| crystal | space group | system | expt. | method | mean atomic volume [Å³/atom] |
|---|---|---|---|---|---|
| Al4Cu5Co | P3m1 | - | - | PBEsol | 12.9 |
| Ni7Co | R-3m | - | - | HSE06 | 11.3 |
| GaIn3As3P | P4/mmm | - | - | PBEsol | 21.1 |
| CH7N7O4 | Pc | - | volume 9.59 Å³/atom (293 K, diffraction) | rVV10 | 9.0 |
| Pb4Au3Ba2As | P-4m2 | - | - | PET-MAD-S 1.6 (machine-learned potential) | 29.5 |
| Ga2Al4FeSc2 | I4/mmm | - | - | HSEsol | 16.8 |
| Ta3Ca2O8 | C2/m | - | - | MACE-MPA-0 (machine-learned potential) | 13.4 |
| Ga2Zn6Ag3BO12 | I222 | - | - | CHGNet 0.3.0 (machine-learned potential) | 12.3 |
| HgZn3Se4 | Pmm2 | ordered, space group Pm | - | SevenNet-0 (machine-learned potential) | 25.3 |
| CaPdPO6 | P312 | -3.6% biaxial strain in the (0001) plane | - | r²SCAN+rVV10 | 10.9 |
| Cd2PbSeTe2 | P3m1 | 1 GPa | - | HSE06 | 35.7 |
| Pt2ZnGe2 | P-3m1 | at 8 GPa | - | HSE06 | 16.0 |